DFT results

Compound & Space group & Case & Theory & Remark & Result & lab value \\
\hline
ScTe3 & P21/m & - & vdW-DF-cx & - & formation energy -0.72 eV/atom & - \\
Eu2Mo3O12 & C2/c & - & HSE06 & - & computed band gap 3.13 eV & - \\
C27Ca26CdSe9 & P3m1 & - & B3LYP & - & computed band gap with spin-orbit coupling 2.32 eV; density 2.96 g/cm³; energy above competing phases 116 meV/atom & - \\
Co2Ga4O9 & P-3c1 & - & r²SCAN+U & - & bulk modulus 244 GPa & - \\
AlFeRuV & P4/nmm & - & HSE06 & - & computed least direct gap 0.44 eV; computed band gap with spin-orbit coupling 0.41 eV & - \\
Cs2Au & P42/mnm & - & r²SCAN & - & shear modulus 2 GPa; Young's modulus 6 GPa & - \\
La3O12SrV4 & Pm & - & r²SCAN & - & density 6.32 g/cm³; energy above competing phases -1 meV/atom; cohesive energy 6.55 eV/atom; states at Fermi level 0.28 per eV per atom & - \\
BrLa3Ni4 & R-3m & - & r²SCAN & - & bulk modulus 63 GPa & - \\
Ca2GaO6Sb & R3 & - & r²SCAN+rVV10 & - & formation energy -2.53 eV/atom & - \\
S4Sc4Se & C2/m & - & r²SCAN & - & volume 20.3 Å³/atom & - \\
PtSi4W & Cmce & - & r²SCAN & - & formation energy -0.19 eV/atom & - \\
BiCaN & Pccm & - & r²SCAN+rVV10 & - & density 7.01 g/cm³; energy above competing phases 3 meV/atom; cohesive energy 3.89 eV/atom; states at Fermi level 0.15 per eV per atom & - \\
D019 Co3W & P63/mmc & (0001) facet & r²SCAN & on (0001), with the saddle 0.05 eV below the gas & barrier to splitting gaseous NH3 in r2SCAN 0.00 eV & - \\
Ra3Si2Te2 & P2/c & - & r²SCANh & - & net magnetic moment 0.00 μB/atom & - \\
GaGe3Ni2 & R3m & - & r²SCAN & - & volume 15.0 Å³/atom & - \\
O3P2 & P21 & - & a fit to the RPA's screening (on r²SCAN's bands) & - & inverse range of the screening 1.25 Å⁻¹ & - \\
AgCl & Cmcm & - & r²SCAN+rVV10 & - & volume 23.5 Å³/atom & AgCl (Fm-3m): volume = 21.33 Å³/atom (diffraction) \\
CuLi4Mg2Rb5S9TeZn3 & Imm2 & - & r²SCAN+rVV10 & - & energy above competing phases 25 meV/atom & - \\
Ba2NiWO6 & Fm-3m & - & r²SCAN & - & density 7.75 g/cm³; cohesive energy 6.00 eV/atom & - \\
AsCsO2Te2Ti4 & P4/mmm & - & r²SCAN & - & shear modulus 43 GPa; Young's modulus 106 GPa & - \\
Heusler Co2MnSn & - & - & r²SCAN & - & bulk modulus 173 GPa & - \\
GeSi9 & R3m & - & DD-r²SCANH with spin-orbit coupling & - & computed band gap 0.99 eV & - \\
Br6H4Mg3Si4 & P-3m1 & - & G0W0 with the Bethe-Salpeter equation (from r²SCAN) & estimated for the indirect exciton, with the direct one at 3.57 eV & computed optical gap by G0W0 and the Bethe-Salpeter equation 3.28 eV & - \\
PbPt3Sb2 & Cmcm & - & r²SCAN & - & shear modulus 34 GPa; Young's modulus 94 GPa & - \\
Ga14N16RuSi & Cm & - & r²SCAN & - & bulk modulus 195 GPa & - \\
LaS4Sc2 & Cmcm & (131) facet & r²SCAN & - & surface energy 0.73 J/m2 & - \\
Au3Li5NaSn3 & P3m1 & - & r²SCAN+rVV10 & - & mean surface energy of the equilibrium shape 0.55 J/m²; share of the equilibrium shape on its main form of face 51 %; flatness of the equilibrium shape 2.01; elongation of the equilibrium shape 1; sphericity of the equilibrium shape 0.81; formation energy of a 5 nm particle -0.400 eV per atom & - \\
RhSn4 & I41/acd & (112) surface & r²SCAN & - & work function 4.22 eV & - \\
AlB2Fe2 & Pbam & - & r²SCAN, with faces that a learned potential relaxed and DFT didn't & - & formation energy of a 5 nm particle, from slabs that a learned potential relaxed and DFT didn't -0.152 eV per atom & - \\
KHfAsSe & R3m & - & r²SCAN & - & bulk modulus 49 GPa & - \\
BaGaLiMgN4Si & I-4 & - & TASK & - & computed excess of the least direct gap over the band gap in TASK 0.00 eV & - \\
CSi & C2/c & - & HSE06 & - & computed band gap 3.25 eV & CSi (6H, P63mc): band gap = 2.86 eV (298 K, indirect) \\